Calculated properties

crystal	symmetry	system	functional	remark	result	measured
GeMg2O4	P-3m1, trigonal	-	r2SCAN	-	average volume per atom 11.0 Å^3/atom	GeMg2O4 (Fd-3m): volume 10.01 Å³/atom (diffraction)
Cl6NiSr	R-3m, rhombohedral	-	PBEsol+DMFT	-	largest persistent d-electron local moment in the paramagnet 0.000 Bohr magnetons; max. d-shell μ_inst 1.154 Bohr magnetons	-
AgInSeSnTe3	P1, triclinic	-	PBE0-1/3	-	minimum optical phonon frequency ω_min at the Γ point (imaginary modes negative) 41.61 cm⁻¹	-
Cs2I4Se	I4/mmm, tetragonal	+3% biaxial strain in the (001) plane	r2SCAN	-	minimum optical phonon frequency ω_min at the Γ point (imaginary modes negative) 17.52 cm⁻¹; direction-averaged optical dielectric constant 3.389; mean long-wavelength refractive index 1.841	-
Au2POF5	Imm2	on the lattice of Ag2POF5	SevenNet-0 (machine-learned potential)	-	minimum optical phonon frequency ω_min at the Γ point (imaginary modes negative) -111.8 cm⁻¹	-
Cu3AgIn	Cm	-	PBEsol	-	bulk modulus K 129 GPa	-
Al3GaLa4	Cm, monoclinic	-	PBEsol	-	mean interatomic distance between gallium and its 2 nearest neighbouring atoms 2.589 Å; mean interatomic distance between aluminum and its 2 nearest neighbouring atoms 2.607 Å	-
zinc-blende GeSi	-	+2% biaxial strain in the (110) plane	GFN1-xTB (tight binding)	-	average volume per atom 23.8 Å^3/atom	-
InB2AlN4	I-4	-	r2SCAN	-	orientationally averaged effective hole mass (harmonic average) 1.255 m_e	-
AsCs5CuSb	R3m, rhombohedral	-	ωB97X	-	computed band gap Eg 5.09 eV	-
NaRhSe2	R3m, rhombohedral	-	HSE06	-	average volume per atom 22.1 Å^3/atom	-
2H-SZn	-	+3% shear strain between [0001] and [11-20]	Stillinger-Weber (force field)	-	strain energy Es 1.166 meV/atom; shear component of the stress tensor 0.638 GPa	-
HfNiRuSi2	I-4m2, tetragonal	-	rVV10	-	average volume per atom 14.7 Å^3/atom	-
Zr3IrRh2Zn3	P-62m	-	r2SCAN	-	DOS within ~0.2 eV of EF 0.741 states/eV per atom	-
In2La3	I4/mmm, tetragonal	-	PBEsol	without LO-TO splitting	ω_max(Γ) 111 cm⁻¹	-
TeSe2	C2	+1.6% uniaxial strain along [010]	optB86b-vdW	doubtful: it relaxed to a cell whose proportions differ from the given one's by over 8%; without LO-TO splitting	ω_max(Γ) 172 cm⁻¹	-